First-principles data

Ge3Si [R-3m], neutral Ge-on-Si antisite, 32-atom cell
functional: HSE06@PBE
calculated width of the largest electronic gap close to EF: 0.730 eV
calculated E_gap (HOMO-LUMO): 0.730 eV

ordered In0.2Al0.8Sb [Cm, no. 8]
functional: HSE
calculated width of the largest electronic gap close to EF: 1.534 eV
calculated E_gap (HOMO-LUMO): 1.534 eV

ordered Ga0.25Al0.75N [P-43m, no. 215], neutral v_Al defect, 32 atoms per supercell
functional: LDA
calculated width of the largest electronic gap close to EF: 2.707 eV
calculated E_gap (HOMO-LUMO): 0.428 eV
expt.: Ga0.25Al0.75N (alloy, wurtzite, P63mc): band gap = 5.25 eV (film, 300 K, deep-UV photoluminescence)

In8TeSSe6 [Cm, no. 8], neutral v_Se defect (site 2 of 6), 32 atoms per supercell
functional: HSE06@PBE
calculated width of the largest electronic gap close to EF: 0.655 eV
calculated E_gap (HOMO-LUMO): 0.655 eV

AlGaO3 [Cm, no. 8], N_O defect (next to 3 Ga), doped with 16.7% nitrogen
functional: HSE06@PBE
remark: doubtful
calculated width of the largest electronic gap close to EF: 1.774 eV
expt.: AlGaO3 (alloy, R-3c): band gap = 6.45 eV (film, XPS energy-loss onset)

titanium dioxide [P6_422, no. 181], F_O defect, doped with 16.7% fluorine
functional: PBEsol+U
calculated width of the largest electronic gap close to EF: 3.011 eV
calculated E_gap (HOMO-LUMO): 0.329 eV
expt.: undoped TiO2 (phase not stated): band gap = 3.2 eV

rock-salt lead selenide, S_Se defect, 1 of 16 replaced
functional: GGA-PBE
calculated width of the largest electronic gap close to EF: 0.409 eV
calculated E_gap (HOMO-LUMO): 0.409 eV
expt.: undoped PbSe (NaCl type, Fm-3m): band gap = 0.26 eV (at L)

InGaAlN3 [P3m1]
functional: HSE06@PBE
calculated width of the largest electronic gap close to EF: 1.605 eV
calculated E_gap (HOMO-LUMO): 1.605 eV

lithium chromium oxide [C2/m, no. 12], N_O defect, 1 of 16 replaced
functional: r²SCAN0
remark: doubtful
calculated width of the largest electronic gap close to EF: 3.043 eV

monoclinic ZrO2 [P21/c], neutral O vacancy (3-fold site), 24-atom cell
functional: PBE0@PBE
calculated width of the largest electronic gap close to EF: 3.821 eV
calculated E_gap (HOMO-LUMO): 2.236 eV
expt.: undoped ZrO2 (P21/c): band gap = 5.5 eV

potassium bromide [R-3m, no. 166], Te_Br defect, (111)-oriented, in-plane biaxial strain of -2.4%, 1 of 16 sites doped
functional: PBE+D3
calculated width of the largest electronic gap close to EF: 3.218 eV
calculated E_gap (HOMO-LUMO): 0.000 eV
expt.: undoped KBr (NaCl structure, Fm-3m): band gap = 7.5 eV (approximate value)

calcite calcium carbonate, Cu_Ca defect, doped with 16.7% copper
functional: PBE+U
calculated width of the largest electronic gap close to EF: 2.793 eV
calculated E_gap (HOMO-LUMO): 1.971 eV